At the DFT (r2SCAN) level, hexagonal SiO₂ (space group P6₄22) (+1% [112̄0] uniaxial strain, lateral dimensions fixed) shows a calculated smallest direct gap of 6.462 eV. Experiment gives unstrained SiO2 (P42/mnm) an optical gap of 8.75 eV (single crystal, 290 K, optical absorption threshold).

According to HSE03, orthorhombic MgNaF₃ (space group Pnma) ([100] axis strained uniaxially by +4.5%) has a calculated smallest direct gap of 8.780 eV.

According to hybrid DFT (HSE06), monoclinic ordered Cd₀.₂₅Zn₀.₇₅O (space group Pm) (ε_biax = +3% in the (001) plane) has a calculated smallest direct gap of 1.755 eV. As measured, Cd0.25Zn0.75O (alloy, P63mc) has a band gap of 2.46 eV (film, near-band-edge luminescence).

According to DFT-LDA, rhombohedral ordered Ba₀.₅Ca₀.₅F₂ (space group R3̄m) (ε_biax = +0.75% in the (112̄0) plane) has a calculated smallest direct gap of 6.417 eV.

According to B3LYP, orthorhombic AlIn₂AsSb₂ (space group Imm2) ((001)-plane biaxial strain: -4.5%, cell clamped out of plane) has a calculated smallest direct gap of 1.117 eV.

At the r²SCAN0 level, monoclinic InS (space group C2/m) shows a calculated smallest direct gap of 2.994 eV. Measurements on InS (Pnnm) find a smallest direct gap of 2.45 eV (single crystal, 290 K, electroreflectance).

At the DFT (PBEsol) level, paraelectric NbLiO₃ shows a calculated smallest direct gap of 2.550 eV. Experimentally, NbLiO3 (R3c) has a smallest direct gap of 3.8 eV (single crystal, optical absorption).

At the vdW-DF-cx level, rhombohedral ordered Sn₀.₅Ge₀.₅Se₀.₅Te₀.₅ (space group R3m) shows a calculated smallest direct gap of 0.483 eV.

At the hybrid DFT (HSE06) level, orthorhombic Al₂Ru (space group Fddd) shows a calculated smallest direct gap of 1.703 eV.

According to GLLB-SC, TaVO5 (space group Pnma) (-3.6% biaxial strain in the (001) plane) has a calculated smallest direct gap of 3.851 eV.

At the HSE06@PBE level, tetragonal ordered HfGe₀.₅Si₀.₅O₄ (space group I4̄) shows a calculated smallest direct gap of 6.691 eV.

At the hybrid DFT (HSE06) level, monoclinic TiZrLaKO₆ (space group P2/m) shows a calculated smallest direct gap of 3.967 eV.